First-principles data

Calculations on a neutral In antisite on the Mg site (InMg) in SrMg4In8 (C2/m) (26 atoms/cell) with r²SCAN+rVV10 yield a N(E) within ~0.4 eV of E_F of 0.398 states/eV per atom.
With HISS, we obtain for Sc2Se (P6_3/mmc) a N(E) within ~0.4 eV of E_F of 0.976 states/eV per atom.
With HSE06 hybrid DFT, we obtain for a neutral Li vacancy (site 3 of 3) in Li3LaAt6 (C2) (30-atom cell, from the pure elements) (remark: doubtful: it includes the strain energy of another functional's geometry) a formation energy E_f of 3.32 eV.
Calculations on In substituting for Hg (site 1 of 3) in Hg5ZnTe6 (Pmm2) (1 in 10) with HSE06 hybrid DFT yield a computed energy gap between occupied and unoccupied states of 0.000 eV.
Calculations on the (101) surface of Cu2ZnI4 (I-42m) (5.3 Å film) with PET-MAD-S 1.6 (machine-learned potential) yield a γ_surf of 0.13 J/m^2.
With HSE06 hybrid DFT, we obtain for an Y2SiSe(001) slab (I4_1/amd) (d_slab = 8.6 Å) (remark: doubtful: it includes the strain energy of another functional's geometry) a γ_surf of 0.73 J/m^2.
With HSE06+D3(BJ), we obtain for N replacing S (NS) (site 2 of 3) in Pt4S3Se4Te (P1) (sublattice concentration 1/6) a substitution energy E_sub of 4.14 eV.
With DFT (PBEsol), we obtain for an Y3Sb2S(10-10) slab (P-3m1) (d_slab = 3.6 Å) a γ_surf of 1.37 J/m^2.
Calculations on Ti3In (I4/mmm) with DFT (PBEsol) yield a volume per atom of 17.4 Å³/atom.
With DFT (PBEsol), we obtain for Ti replacing Ta (TiTa) (site 2 of 2) in HfTaNbC3 (P4mm) (sublattice concentration 1/8) a N(E) within ~0.4 eV of E_F of 0.298 states/eV per atom.
Calculations on a Rb3AuSn4(100) slab (Pmmn) (d_slab = 17.7 Å) with MACE-MPA-0+D3(BJ) (machine-learned potential) yield a γ_surf of 0.34 J/m^2.
Calculations on Pd substituting for Ir (14-fold site) in Zr3Ir4 (R-3) (1 in 16) with r2SCAN meta-GGA yield a substitution energy E_sub of -0.31 eV.
Calculations on an AgCuAl(010) slab (P2_1/m) (d_slab = 6.6 Å) with optPBE-vdW (remark: doubtful) yield a N(E) within ~0.2 eV of E_F of 0.376 states/eV per atom.
Calculations on BaZnO2 (Pna21) with DFT-LDA yield a volume per atom of 16.3 Å³/atom. As measured, BaZnO2 (P3121) has a volume of 16.84 Å³/atom (diffraction).
Calculations on Ag replacing Pd (AgPd) in Co5Pd (P-3m1) (12.5% Ag substitution) with BEEF-vdW yield a N(E) within ~0.4 eV of E_F of 1.010 states/eV per atom, a spin polarisation of the electronic states near the Fermi level of -66.84 %, a total spin magnetic moment of the cell of 68.47 μB and a maximum site-projected spin moment of 1.812 μB.
Calculations on a neutral missing Hf atom (VHf) in CsRbAg2HfSe4 (P2) (pure-element reservoirs, 36-atom supercell) with r2SCAN meta-GGA yield a formation energy E_f of 7.05 eV.